Calculated properties

[hybrid DFT (HSE06)] CsKH2I4 (No. 97) (remark: without LO-TO splitting): highest zone-center phonon = 682 cm-1
[MACE-MPA-0 (machine-learned potential)] V8Pd (I4/mmm) (remark: without LO-TO splitting): highest zone-center phonon = 264 cm-1
[PET-OMAD-S (machine-learned potential)] Au2HgSiSSe3 (No. 8) (remark: without LO-TO splitting): highest zone-center phonon = 489 cm-1
[PET-OMat-S+D3(BJ) (machine-learned potential)] C2INO (P-1) (remark: without LO-TO splitting): highest zone-center phonon = 2244 cm-1
[DFT (PBEsol)] gallium aluminum phosphide (GaAl2P3) (No. 44) (remark: without LO-TO splitting): highest zone-center phonon = 440 cm-1
[DFT (PBEsol)] Cd2Sn2AsP3 (No. 5) (remark: without LO-TO splitting): highest zone-center phonon = 331 cm-1
[DFT (r2SCAN)] B20 NiSi (P213) (remark: without LO-TO splitting): highest zone-center phonon = 391 cm-1 [observed: NiSi (Pnma): highest zone-centre phonon = 398 cm⁻¹ (film, Raman scattering at room temperature)]
[DFT (PBEsol)] zirconium arsenide (Zr3As4) (No. 220) (remark: without LO-TO splitting): highest zone-center phonon = 237 cm-1
[DFT (PBEsol)] NaInSTe (No. 9) (remark: without LO-TO splitting): highest zone-center phonon = 312 cm-1
[DFT (PBEsol)] MgAl2O4 spinel, uniaxial [110] strain of +2% (remark: without LO-TO splitting): highest zone-center phonon = 734 cm-1 [observed: unstrained MgAl2O4 (cubic spinel, Fd-3m): highest zone-centre phonon = 782 cm⁻¹ (single crystal, Raman spectroscopy)]
[DFT (PBEsol)] Ti-Ta-Nb compound TiTaNb (No. 156) (remark: without LO-TO splitting): highest zone-center phonon = 171 cm-1
[DFT (r2SCAN)] Mg3Te2Se (No. 71) (remark: without LO-TO splitting): highest zone-center phonon = 228 cm-1